Simulation summary

CdHgZn2Se4 (P3m1) / HSE / calculated minimum direct band gap 1.085 eV
Ga6AlAsSb6 (Imm2) / HSE / calculated minimum direct band gap 0.896 eV
β-Si3N4, under +3.38% shear between [0001] and [11-20] / HSE / calculated minimum direct band gap 6.028 eV / E_strained − E_unstrained 4.017 meV atom⁻¹ / shear stress 3.670 GPa [lab value: unstrained Si3N4 (Fd-3m): band gap 5.05 eV]
ZnCd3Te3Se (R3m) / HSE / calculated minimum direct band gap 1.504 eV
SbSBr (C2/m), at a pressure of 8 GPa / DD-r²SCANH / calculated minimum direct band gap 2.167 eV [lab value: SbSBr (Pnma) at ambient pressure: band gap 2.22 eV]
TaIrCuAl (F-43m) / B3PW91 / calculated minimum direct band gap 2.066 eV
MgSnO3 (P21/m) / GLLB-SC / calculated minimum direct band gap 5.234 eV
OsSb2 (Pnnm) / r²SCAN / calculated minimum direct band gap 0.947 eV